Within PBE, Cd3SSe2 (Imm2) is found to have a formation energy from the elements of -0.62 eV atom⁻¹.
Within PBE, PbZnSTe (Pmmn) is found to have a ρ of 6.796 g/cc, an average nearest-neighbour interatomic distance of 2.701 Å, a unit cell dimension a of 4.083 Å, a unit-cell edge length b of 5.870 Å, a cell parameter along the c axis of 8.813 Å and a mean distance between the zinc site and the 6 closest atoms of 2.880 Å.
Within LDA, SnGe10Si (Pm) is found to have a formation energy from the elements of 0.03 eV atom⁻¹.
ordered PbS0.5Te0.5 (C2/m) was studied in PBEsol (remark: doubtful), where its electron band mass equals 0.13 m_0.
Mn3AlC (Pm-3m) (ferromagnetic) was studied in rSCAN, where its density of electronic states g(E) within roughly 0.4 eV on either side of the Fermi level equals 0.729 states/eV per atom, its spin polarization P close to the Fermi level equals -38.15 % and its largest single-site spin moment (m_max) equals 2.245 Bohr magnetons. In the lab, Mn3AlC (perovskite type, Pm-3m) shows an ordered moment of 1.25 μB (for Mn).
Within PBE, KBiNb2O6 (P4/mmm) is found to have a formation energy from the elements of -2.09 eV atom⁻¹.
Within PBEsol, a nanosheet of VW2S3Se3 is found to have an average nearest-neighbour interatomic distance of 2.404 Å, a z_max − z_min of the atomic positions of 3.423 Å, a unit cell dimension a of 3.208 Å, a unit-cell edge length b of 16.70 Å and a mean distance between the vanadium site and the 6 closest atoms of 2.406 Å.
Within PBEsol, Ba2NF (P-3m1) (+4.5% equibiaxial strain in (0001)) is found to have an atomic volume of 23.4 Å^3/atom.
NaBaHfBiO6 (F-43m) (-2.25% strain along [110], no Poisson relaxation) was studied in r2SCAN (remark: doubtful), where its electron band mass equals 0.36 m_0.
Within HSE06, Y2AlVO7 (Cm) is found to have a theoretical minimum direct band gap of 4.444 eV.
Within PBEsol, ordered W0.125Mo0.875N (P-6m2) (-3% strain along [1-100], no Poisson relaxation) is found to have an average nearest-neighbour interatomic distance of 2.116 Å, a minimum first-shell distance around Mo of 2.101 Å and a distance from Mo to its farthest first-shell neighbor of 2.208 Å.
Within LDA, Ru11Rh (Amm2) is found to have a density of electronic states g(E) within roughly 0.4 eV on either side of the Fermi level of 0.834 states/eV per atom.
Within PBE+D3, ordered Rb0.5Li1.5O (P-3m1) is found to have an electron band mass of 0.52 m_0.
Fe3Nb3Si5Ge (Immm) was studied in PBE, where its largest single-site spin moment (m_max) equals 0.000 Bohr magnetons.
Within PBEsol, BaSrZr2O6 (Fm-3m) is found to have a ρ of 5.822 g/cc, an average nearest-neighbour interatomic distance of 2.250 Å, a unit cell dimension a of 8.312 Å and a mean distance between the zirconium site and the 6 closest atoms of 2.078 Å.
Within HSEsol, a nanosheet of ordered SnS1.25Se0.75 (uniaxial strain εyy = -1%, y in-plane and ⊥ shortest lattice vector) is found to have a theoretical energy gap of 1.66 eV.
CdNi2O4 (Fd-3m) (spin polarisation off) was studied in PBEsol, where its atomic volume equals 10.7 Å^3/atom.
Within PBE+U, Ba2CoReO6 (I4/mmm) (at the lattice parameters of Sr2CoReO6) is found to have a net spin moment of 0.33 μ_B/atom.
Within WC, GeTiN2 (R-3m) (at 15 GPa) is found to have a mean magnitude of the group velocity on the Fermi surface of 3.177 10⁵ m/s.
Within PET-MAD-S 1.6 (machine-learned potential), rock-salt CaTe (Fm-3m) (+1% uniaxial deformation along [001]) is found to have a strain-induced change in total energy of 0.841 meV atom⁻¹ and a uniaxial stress (tension positive) of 0.803 GPa.
Within HSE06, CdI2-type FeBr2 (P-3m1) (+2% uniaxial deformation along [11-20]) is found to have a largest single-site spin moment (m_max) of 3.630 Bohr magnetons. Experiment gives unstrained FeBr2 (CdI2-type, P-3m1) an ordered moment of 4.4 μB (for Fe).
Within r2SCAN+D3(BJ), a nanosheet of SnSSe (remark: doubtful) is found to have an EA of 5.04 eV.
ordered Cd0.5Zn0.5S (Cm) was studied in PBE (remark: doubtful: it includes the strain energy of another functional's geometry), where its formation energy from the elements equals -0.72 eV atom⁻¹.
Within PBEsol, Ta4AlC3 MAX phase (+2.4% equibiaxial strain in (0001)) is found to have a density of electronic states g(E) within roughly 0.4 eV on either side of the Fermi level of 0.296 states/eV per atom, a strain-induced change in total energy of 22.38 meV atom⁻¹ and a mean in-plane stress σ∥ (positive = tensile) of 11.41 GPa.